Simulation summary

- Zn3S2Te [I-4m2], +3.6% biaxial strain in the (001) plane: Stillinger-Weber (force field) average volume per atom 23.3 Å^3/atom
- Ti4AlSn [C2/m]: DFT (LDA) average volume per atom 16.5 Å^3/atom
- CaAg2AlS4 [I-42m]: DFT-PBEsol average volume per atom 20.1 Å^3/atom
- NbTaMo4 [Cmmm]: DFT-HSE06 average volume per atom 16.1 Å^3/atom
- Zr4RuRh [P4/mmm]: DFT-r2SCAN average volume per atom 19.1 Å^3/atom
- body-centered tetragonal gallium: DFT-PBEsol average volume per atom 17.7 Å^3/atom; vs measured: Ga (Cmcm): volume 18.68 Å³/atom (257 K, diffraction)
- CsTlIn2Cl4 [P2/m]: vdW-DF2 average volume per atom 38.0 Å^3/atom
- SrAlGaGe2O8 [P3]: DFT-r2SCAN average volume per atom 14.9 Å^3/atom
- Ag3AuAl4 [I4mm]: EAM (force field) average volume per atom 17.4 Å^3/atom
- Pb4CdS3Se2 [I4mm]: r²SCAN+rVV10 average volume per atom 26.2 Å^3/atom
- LaAuAs [P3m1]: MS-B86bl average volume per atom 23.6 Å^3/atom
- NaHf2N3 [P-3m1], +1% biaxial strain in the (0001) plane: DFT-HSE06 average volume per atom 12.8 Å^3/atom
- BaCaTe2 [P4/mmm]: DFT-r2SCAN average volume per atom 38.9 Å^3/atom
- Sc2SnP [Cmcm]: DFT-r2SCAN average volume per atom 21.5 Å^3/atom
- LaAuS2 [Pmma]: N12 average volume per atom 24.5 Å^3/atom
- LaYTl2S4 [P2/m]: PET-MAD-S 1.6 (machine-learned potential) average volume per atom 27.8 Å^3/atom
- Cu9Sn2Rh [Immm]: DFT-HSE06 average volume per atom 13.8 Å^3/atom
- BeNaAgSiSe4 [I-4], -2.4% uniaxial strain along [110]: DFT-PBEsol average volume per atom 22.4 Å^3/atom
- LuIr3B2 [P6/mmm]: OFR2 average volume per atom 13.2 Å^3/atom
- Hf3NbSn2 [Amm2]: MACE-MPA-0 (machine-learned potential) average volume per atom 21.0 Å^3/atom
- antiperovskite Mn4N [Pm-3m], at 3 GPa: AM05 (remark: doubtful) average volume per atom 9.9 Å^3/atom; vs measured: Mn4N (Pm-3m) at ambient pressure: volume 11.57 Å³/atom (diffraction)
- Mo3Co3Al2 [R32]: r²SCAN+rVV10 average volume per atom 13.1 Å^3/atom
- ZnGa2STe2Se [P1], +1.6% biaxial strain in the (100) plane: rev-vdW-DF2 average volume per atom 27.6 Å^3/atom
- SiGeO4 [P1], -0.5% biaxial strain in the (100) plane: DFT-PBEsol average volume per atom 13.1 Å^3/atom